First-principles data

| crystal | space group | case | theory | result | measured |
|---|---|---|---|---|---|
| PbAu2SiSe4 | No. 23 | - | r2SCAN | E_f -0.36 eV atom⁻¹ | - |
| C15b MgLuNi4 | - | - | r2SCAN | E_f -0.38 eV atom⁻¹ | - |
| rocksalt CdO | - | +2.25% strain applied along the [001] axis | r2SCAN | volume 13.3 Å³ per atom | unstrained CdO (Fm-3m): volume = 12.94 Å³/atom (diffraction) |
| hafnium titanium silicide (HfTi2Si3) | No. 5 | - | PBEsol | E_f -0.84 eV atom⁻¹ | - |
| Pd3Sn intermetallic | No. 225 | - | PET-MAD-S 1.6 (machine-learned potential) | volume 16.1 Å³ per atom | Pd3Sn (Pm-3m): volume = 15.71 Å³/atom (diffraction) |
| hafnium zirconium sulfide (Hf5ZrS3) | No. 146 | - | r2SCAN | cell parameter a 5.966 angstrom; unit-cell edge length c 17.06 angstrom; ρ 10.23 g/cc; average distance from each atom to its closest neighbor 2.587 angstrom | - |
| zinc mercury sulfide (Zn5HgS6) | No. 1 | - | LDA | electron band mass 0.13 m₀ | - |
| CrRh4NiAl2 intermetallic | No. 123 | lattice parameters set to CrRh4NiGa2 values | PBEsol | average distance from each atom to its closest neighbor 2.567 angstrom; average Al-site bond length (8 nearest neighbors) 2.568 angstrom | - |
| Ce2Pt4ZnPb3 intermetallic | No. 115 | - | PBEsol+SOC | density of states within about 0.2 eV of the Fermi energy 2.133 states/eV per atom; maximum local spin moment 0.544 μ_B; max. abs. orbital moment on a single atom 0.567 μ_B | - |
| In4Al3As4Sb3 | No. 160 | - | PET-OMAD-S (machine-learned potential) | volume 28.5 Å³ per atom | - |
| manganese cobalt indium nitride (Mn2CoInN) | No. 123 | - | SevenNet-l3i5 (machine-learned potential) | volume 11.9 Å³ per atom | - |
| AcAgSeO6 | No. 149 | lattice parameters set to AcAgTeO6 values | PBEsol | R(589 nm) 21.06 %; n at 589 nm 1.640; absorption index k at 589 nm 1.158; n at 193 nm 2.072; absorption index k at 193 nm 0.485 | - |